First-principles data

Crystal	Symmetry	System	measured	Theory	Remark	Result
Ti₃Co₃SiGe₂	P6̄	-	-	GGA-PBE	-	magnetization M 0.06 Bohr magnetons per atom
Hf₂CoNiSi₂	R3m	-0.5% strain applied along the [0001] axis	-	GGA-PBEsol	-	average strain perpendicular to the loading direction 0.177 %
TiSn2S4Se2	P3m1	-	-	r2SCAN+D3(BJ)	-	electron effective mass m* 0.88 m₀
Ge3Si3N8	C2	-3% uniaxial strain along [001], other dimensions held	-	GGA-PBEsol	-	avg. NN distance rNN 1.747 Å; shortest Ge nearest-neighbour distance 1.816 Å; first-shell Ge bond distance (max.) 1.846 Å
Ti₃C₂Si MAX phase	-	(0001)-plane biaxial strain: +1.6%	unstrained Ti3C2Si (P63/mmc): a = 3.07, c = 17.67 Å, density = 4520 kg/m³	GGA-PBEsol	-	unit cell dimension a 3.092 Å; c-axis lattice parameter 17.43 Å; mass density 4.505 g cm⁻³; avg. NN distance rNN 2.205 Å; shortest Ti nearest-neighbour distance 2.089 Å; first-shell Ti bond distance (max.) 2.186 Å
La2BiScO6	P4/mmm	-	-	GGA-PBE	-	density of electronic states g(E) within roughly 0.2 eV on either side of the Fermi level 0.704 states/eV per atom
ordered AlAs₀.₇₅P₀.₂₅	P4̄3m	-	-	GGA-PBEsol	-	hole conductivity effective mass (directional harmonic mean) 0.254 m₀; G_Hill 41.13 GPa; VRH Young's modulus 104.5 GPa; C11 113.0 GPa; C12 57.20 GPa
ordered In₀.₃₇₅Ga₀.₆₂₅Se₀.₇₅S₀.₂₅	P3m1	-	-	rev-vdW-DF2	-	calculated bandgap energy 0.56 eV
wurtzite gallium monophosphide	-	+5.4% [0001]/[112̄0] shear strain	-	SevenNet-l3i5 (machine-learned potential)	-	E_strained − E_unstrained 6.229 meV per atom; shear stress σs 1.767 GPa
ordered Sn₀.₅Ge₀.₅	I4̄m2	pressure: 4 GPa	-	r²SCAN	-	density of electronic states g(E) within roughly 0.2 eV on either side of the Fermi level 0.380 states/eV per atom; average band velocity magnitude at EF 13.35 10⁵ m/s
Au2PdInSn4	P2/m	-0.75% biaxial strain in the (001) plane	-	r²SCAN	-	V/N 23.6 Å^3/atom
HfWTi2O8	Cmmm	-	-	GGA-PBEsol	doubtful	G_Hill 98.99 GPa; VRH Young's modulus 259.3 GPa; isotropic Poisson ratio (VRH) 0.310; polycrystalline longitudinal sound velocity 7.009 km/s; aggregate shear-wave velocity VS 3.680 km/s; Debye temperature derived from elastic moduli 549.4 K
Al4MgZnS8	F-43m	-	-	GGA-PBEsol	-	hole conductivity effective mass (directional harmonic mean) 0.694 m₀
ordered Sr₀.₅Ca₀.₅CO₃	Pmc2₁	-	-	r²SCAN	-	first-shell Sr bond distance (max.) 2.785 Å
ordered Na₀.₅Li₀.₅CuSe	Immm	(001)-plane biaxial strain: +1%	-	PET-OMat-S+D3(BJ) (machine-learned potential)	-	V/N 23.8 Å^3/atom
anatase-type zirconium(IV) oxide	-	-1.5% strain applied along the [001] axis	unstrained ZrO2 (P21/c): volume = 11.73 Å³/atom (298 K, diffraction)	PET-OMat-S+D3(BJ) (machine-learned potential)	-	V/N 14.3 Å^3/atom